Simulation summary

- C6H7NS3 (P21/m): HSE06+D3 atomic volume 12.4 Å³ per atom
- wurtzite ZnS (P63mc), +3% biaxial strain in the (11-20) plane: DFT-PBEsol directionally averaged hole effective mass (harmonic mean) 0.418 m₀, energy relative to the unstrained structure 14.17 meV/atom, average in-plane normal stress (+ tensile, − compressive) 4.139 GPa; vs measured: unstrained ZnS (P63mc): hole mass 0.49 m_e (in the basal plane, top)